Simulation summary

At the AM05 level, Au2AgAl (space group P4/mmm) shows a calculated bandgap energy of 0.00 eV.

According to DFT (PBEsol), orthorhombic CrCoP (space group Pnma) has a calculated bandgap energy of 0.00 eV.

At the HSE06 hybrid DFT level, the tetragonal ScZrTiAl (100) surface (space group P4/nmm) (10.4 Å film) shows a calculated bandgap energy of 0.00 eV.

At the HSE06 hybrid DFT level, tetragonal Pt₃AuZn₄ (space group P4/mmm) shows a calculated bandgap energy of 0.00 eV.

At the HSE06 hybrid DFT level, the (100) surface of FrNa2P (space group Pmmn) (9.9 Å film) shows a calculated bandgap energy of 0.59 eV.

Experimentally, bulk SrP2 (P21/c) has a band gap of 1.3 eV (UV-vis spectroscopy). According to HSE06 hybrid DFT, the monoclinic SrP₂ (001) surface (space group P2₁/c) (8.9 Å film) (remark: doubtful: the cells may differ in a second way, such as a distortion that only some of them made, so their differences needn't come from the stated change) has a calculated bandgap energy of 0.92 eV.

At the HISS level, orthorhombic Ca₂AgGa₅ (space group Cmcm) shows a calculated bandgap energy of 0.00 eV.

According to HSE06 hybrid DFT, a thin (11-20)-oriented layer of YNi₂Ga (about 12 Å thick (on the ordered crystal's own axes), with Al for the outermost Ga) has a calculated bandgap energy of 0.00 eV.

In the lab, NbB2 (AlB2 type, P6/mmm) shows a band gap of 0 eV (a metal, no gap). At the HISS level, hexagonal niobium diboride (NbB₂) (space group P6₃/mmc) shows a calculated bandgap energy of 0.00 eV.

At the HSE06 hybrid DFT level, the tetragonal Zr₂Ni₂Sn (100) surface (space group P4₂/mnm) (7.0 Å film) shows a calculated bandgap energy of 0.00 eV.

According to HSE06 hybrid DFT, the tetragonal Ba₄Bi₂O (100) surface (space group I4mm) (10.4 Å film) (remark: doubtful: the cells may differ in a second way, such as a distortion that only some of them made, so their differences needn't come from the stated change) has a calculated bandgap energy of 0.60 eV.

At the HSE06 hybrid DFT level, tetragonal ZnCdGa (space group P4/nmm) shows a calculated bandgap energy of 0.00 eV.

At the DFT (PBEsol) level, LaAg2CdIn (space group P4/mmm) shows a calculated bandgap energy of 0.00 eV.

According to HSE06 hybrid DFT, a sheet of Ge2S3Te has a calculated bandgap energy of 0.00 eV.

According to DFT (PBEsol), the tetragonal ZrNb₃C₂N₂ (110) surface (space group P4/mmm) (8.9 Å film) has a calculated bandgap energy of 0.00 eV.

According to DFT (PBEsol), orthorhombic Y₃Ni₂Si₂ (space group Immm) has a calculated bandgap energy of 0.00 eV.